1. Cu$_4$CaP$_2$ in Cmmm, orthorhombic: PET-MAD-S 1.6 (machine-learned potential) lowest zone-centre optic mode frequency (negative when imaginary) 102.5 cm-1
2. CdO in Fm-3m, +2% biaxial strain in the (001) plane, other dimensions held: vdW-DF3-opt1 near-Fermi-level density of states (DOS, window half-width ≈ 0.2 eV) 0.237 states/eV per atom, mean Fermi speed 2.244 10⁵ m/s
3. In$_2$O$_2$Te in I4/mmm, tetragonal: HSE06 E$_{form}$ -0.90 eV/atom
4. Ga$_8$P$_4$As$_3$Sb in P3m1, trigonal: PBEsol E$_{form}$ -0.29 eV/atom
5. antiperovskite La3InN in Pm-3m, +1.5% biaxial strain in the (001) plane: AM05 average volume per atom 27.1 Å3/atom; vs measured: unstrained La3InN (Pm-3m): volume = 26.96 Å³/atom (diffraction)
6. CoGeF$_4$ in C2/c, monoclinic, at 3 GPa: HSE06 total magnetic moment per atom 0.50 μB per atom
7. ordered Mo$_{0.5}$W$_{0.5}$Si$_2$ in P4/nmm, tetragonal, -1% biaxial strain in the (001) plane: PBEsol near-Fermi-level density of states (DOS, window half-width ≈ 0.4 eV) 0.117 states/eV per atom, elastic strain energy 4.597 meV per atom, mean in-plane stress σ$_∥$ (positive = tensile) -5.370 GPa
8. AlFe$_2$ in P$\bar{3}$m1, trigonal: LDA second-order elastic constant C$_{11}$ 352.0 GPa, second-order elastic constant C$_{12}$ 129.8 GPa, second-order elastic constant C$_{13}$ 76.57 GPa, second-order elastic constant C$_{33}$ 383.7 GPa, second-order elastic constant C$_{44}$ 84.13 GPa, VRH Poisson's ratio 0.292
9. SnHgAg$_2$S$_2$Se$_2$ in Cm, monoclinic: TM average volume per atom 25.9 Å3/atom
10. AgPdHf in I4mm, tetragonal, -0.5% uniaxial strain along [110]: PBEsol near-Fermi-level density of states (DOS, window half-width ≈ 0.2 eV) 0.376 states/eV per atom, mean Fermi speed 5.243 10⁵ m/s, elastic strain energy 0.350 meV per atom, uniaxial tensile stress (negative in compression) -1.242 GPa
11. Ga2YB2N5 in R3m: HSE06 calculated minimum direct energy gap 2.550 eV, median of the energy distribution of optical transitions 8.451 eV
12. Cd$_2$OSe in I$\bar{4}$2d, tetragonal, at 4 GPa: HSE06 lattice parameter a 5.563 Å, unit cell dimension c 10.73 Å, theoretical density 6.394 g/cm³, mean nearest-neighbour distance 2.293 Å, shortest center-to-vertex distance in the O coordination polyhedron 2.187 Å, longest O–X distance (X = first-shell neighbor) 2.187 Å
13. Al$_5$CoWTi$_3$ in P4mm, tetragonal: PET-OMat-S (machine-learned potential) E$_{form}$ -0.33 eV/atom
14. ZnRh$_2$Np$_2$ in P4/mbm, tetragonal: PBEsol lowest zone-centre optic mode frequency (negative when imaginary) 43.13 cm-1
15. ScLa$_5$Sb$_6$ in C2/m, monoclinic: PET-MAD-S 1.6 (machine-learned potential) E$_{form}$ -1.41 eV/atom
16. LiSeAsS in Cm: r2SCAN average volume per atom 20.6 Å3/atom
17. L12 Cu$_3$Au: EAM (force field) bulk modulus B 105 GPa; vs measured: bulk modulus = 152 GPa
18. CuPrO$_3$ in R$\bar{3}$c, rhombohedral, +3.38% shear strain between [11-20] and [0001]: HSE06 (remark: doubtful) largest on-site spin moment 1.873 Bohr magnetons
19. ZnPb$_4$S$_4$Te in I4/m, tetragonal: MACE-MPA-0 (machine-learned potential) average volume per atom 27.0 Å3/atom
20. 6R-TaSe$_2$, at 1.5 GPa: r2SCAN+D3(BJ)-ATM average volume per atom 21.4 Å3/atom; vs measured: TaSe2 (P63/mmc) at ambient pressure: volume = 21.67 Å³/atom (diffraction)
21. PtAg in R-3m, +0.5% biaxial strain in the (0001) plane: EAM (force field) average volume per atom 15.8 Å3/atom
22. CrTiSb in Pnma, orthorhombic: r2SCAN (remark: doubtful) near-Fermi-level density of states (DOS, window half-width ≈ 0.4 eV) 0.562 states/eV per atom, Hill shear modulus 45.78 GPa, isotropic Young's modulus in the Voigt–Reuss–Hill (VRH) scheme 118.0 GPa, largest on-site spin moment 3.329 Bohr magnetons, VRH Poisson's ratio 0.289, v$_L$ (polycrystal) 4.798 km s⁻¹
23. AlAuCu$_2$ in P4/mmm, tetragonal, on the lattice of Pd2AuAl: SCAN near-Fermi-level density of states (DOS, window half-width ≈ 0.2 eV) 0.268 states/eV per atom, mean Fermi speed 9.205 10⁵ m/s
24. C6H4N2O in P21/c: r2SCAN+D4 average volume per atom 10.2 Å3/atom; vs measured: volume = 10.66 Å³/atom (295 K, diffraction)
25. SnSbAs$_2$ in R3m, rhombohedral: HSE06 near-Fermi-level density of states (DOS, window half-width ≈ 0.2 eV) 0.479 states/eV per atom, mean Fermi speed 6.632 10⁵ m/s
26. Pb$_2$SnTeO$_4$Br$_2$ in Amm2, orthorhombic, -1.2% biaxial strain in the (100) plane: r2SCAN average volume per atom 20.0 Å3/atom
27. CdCu$_2$Se$_4$ in I4$_1$/a, tetragonal: SevenNet-l3i5 (machine-learned potential) (remark: doubtful: it relaxed to a cell whose proportions differ from the given one's by over 8%) bulk modulus B 45 GPa
28. PbHfSr$_2$O$_6$ in R3, rhombohedral: r2SCAN (remark: doubtful) CBM effective mass 0.48 m_e
29. Fe3Pt2PdNi6 in Pmm2, at 7.5 GPa: PBEsol near-Fermi-level density of states (DOS, window half-width ≈ 0.4 eV) 0.935 states/eV per atom, spin polarization near the Fermi level -56.13 %, largest on-site spin moment 3.028 Bohr magnetons
30. Ni$_9$Mn$_2$Hf in P4/mmm, tetragonal, +0.75% uniaxial strain along [100]: PBEsol calculated E$_{gap}$ 0.00 eV
31. Pb2Si5C4Ge3 in R3m, at 1 GPa: r2SCAN average volume per atom 17.0 Å3/atom
32. Sn$_2$Co$_3$Pd$_4$ in C2/m, monoclinic: PET-OMat-S (machine-learned potential) bulk modulus B 142 GPa